Calculated properties

Sr$_{8}$Sb$_{5}$Te (space group #82), neutral $\mathrm{V_{Sr}}$ (site 1 of 2), 28 atoms/cell by HSE06 hybrid DFT -> density of states within about 0.4 eV of the Fermi energy 0.535 states/eV per atom
thallium arsenic selenide(11$\bar{2}$0) (space group #160), 9.8 Å slab by DFT (PBEsol) -> E$_{vac}$ − E$_{CBM}$ 3.58 eV
AgCd2GaS4 (space group Pmn21) by HSE06 hybrid DFT -> lattice parameter a 8.206 Å, b-axis length 6.949 Å, c-axis length 6.642 Å; vs lab value: a = 8.139, b = 6.939, c = 6.601 Å (293 K, diffraction, on the paper's own axes)
Pt2Pd (space group I4/mmm), Ni substituting for Pt, 1 in 18 by PBEsol+DMFT -> maximum long-time d-shell magnetic moment in the paramagnetic phase 0.592 Bohr magnetons, largest instantaneous d-electron local moment 1.061 Bohr magnetons
SnSbTe3 (space group P21/m), P substituting for Sb, 1 in 8 by r2SCAN+rVV10 -> lattice parameter a 7.252 Å, b-axis length 4.219 Å, c-axis length 10.50 Å, mean distance between the dopant and its 6 nearest neighbours 2.951 Å, change in average atomic volume -0.997 %
MgHgTe$_{2}$ (space group #156) by r2SCAN meta-GGA -> heat of formation -0.61 eV per atom
La$_{4}$GeSb, (001) slab, film thickness ~9 Å, plane indexed on the ordered lattice, Bi replacing the outermost Sb atoms by DFT (PBEsol) -> density of states within about 0.2 eV of the Fermi energy 1.423 states/eV per atom
LiMgBN$_{2}$(100) (space group #119), 7.6 Å slab by HSEsol -> ionization energy 5.55 eV
ScSeS(110) (space group #12), 14.5 Å slab by HSEsol (remark: doubtful: it includes the strain energy of another functional's geometry) -> surface energy σ 0.83 J/m2
Mg$_{3}$ZrCu$_{8}$ (space group #156) by r2SCAN+rVV10 -> density of states within about 0.4 eV of the Fermi energy 0.412 states/eV per atom
SrAg$_{2}$S$_{2}$(0001) (space group #164), 20.7 Å slab by LAK -> ionization energy 4.77 eV
TaGa$_{2}$Al(100) (space group #139), 3.8 Å slab by r2SCAN meta-GGA -> average nearest-neighbor distance 2.671 Å, z$_{max}$ − z$_{min}$ of the slab's atomic positions 2.001 Å, minimum atomic pair distance r$_{min}$ 2.638 Å
1T-niobium ditelluride, freestanding sheet, 2 ML by DFT-LDA -> cleavage energy 0.29 J/m2
W2SnS5Te (space group Cm) by rVV10 -> bulk elastic modulus 30 GPa
niobium diarsenide(100) (space group #12), 8.1 Å slab by HSE06 hybrid DFT (remark: doubtful) -> WF 4.86 eV
CdHgSSe (space group P3m1), P substituting for S (next to 4 Cd), 1 in 9 by r2SCAN meta-GGA -> lattice parameter a 4.254 Å, c-axis length 21.00 Å, mean distance between the dopant and its 4 nearest neighbours 2.510 Å, change in average atomic volume -0.019 %